We ran SevenNet-l3i5 (machine-learned potential) on Co5Ru in Amm2, #38 (biaxially strained by -1.5% in the (100) plane) and found that its average volume per atom is 11.2 Å^3/atom.
We ran PBEsol on MoW2Ta in F-43m, #216 and found that its heat of formation is -0.11 eV per atom.
We ran PET-OMat-S (machine-learned potential) on Ge2N2O in Cmc21, #36 (ε_[001] = +1.2%, uniaxial) and found that its average volume per atom is 14.4 Å^3/atom. Experimentally, unstrained Ge2N2O (Cmc21) has a volume of 13.68 Å³/atom (diffraction).
When MoW2NbSi8 in Cmmm, #65 (+3% (100) biaxial strain, out-of-plane dimension fixed) is calculated with r²SCAN, the strain-induced change in total energy is 40.78 meV atom⁻¹ and the average in-plane stress (tensile positive) is 14.81 GPa.
When AlNi6Fe in P4/mmm, #123 is calculated with SevenNet-0 (machine-learned potential), the bulk modulus B is 186 GPa.
When GaTi3N4 in P3m1, #156 is calculated with PBEsol, the mass density is 4.738 g cm⁻³, the average nearest-neighbour interatomic distance is 1.954 Å, the unit cell dimension a is 3.217 Å, the lattice parameter c is 10.53 Å and the mean distance d_avg of the 4 nearest atoms from the Ti site is 1.976 Å.
We ran PBE+D3(BJ) on In2Ga2N3As in P3m1 (at 4 GPa) (remark: doubtful: the k-mesh, or the interpolation on it, may be too coarse) and found that its density of states within about 0.2 eV of the Fermi energy is 0.221 states/eV per atom.
We ran WC on TaTiN2 in P-6m2, #187 (under 8 GPa) and found that its density of states within about 0.2 eV of the Fermi energy is 0.415 states/eV per atom and its Fermi-surface average of v_F is 4.043 10⁵ m/s.
We ran PBE+D3(BJ) on NbAlN2Br2 in Pm, #6 (+1% (100) biaxial strain, out-of-plane dimension fixed) and found that its strain-induced change in total energy is 3.211 meV atom⁻¹ and its average in-plane stress (tensile positive) is 3.035 GPa.
We ran PBEsol on ordered Ta0.25Nb0.75N in C2, #5 (strained +2.25% in shear between [100] and [001]) (remark: doubtful: the k-points may have missed a band edge, or a crossing of bands) and found that its directionally averaged hole effective mass (harmonic mean) is 0.817 m_0.
When BiGa2Br in R3m, #160 is calculated with rev-vdW-DF2, the mass density is 5.317 g cm⁻³, the average nearest-neighbour interatomic distance is 2.673 Å, the unit cell dimension a is 4.468 Å, the lattice parameter c is 23.21 Å and the mean distance d_avg of the 3 nearest atoms from the Bi site is 2.715 Å.
When TiSnBa2O6 in P4/mmm, #123 is calculated with HSE06, the computed energy gap is 3.13 eV.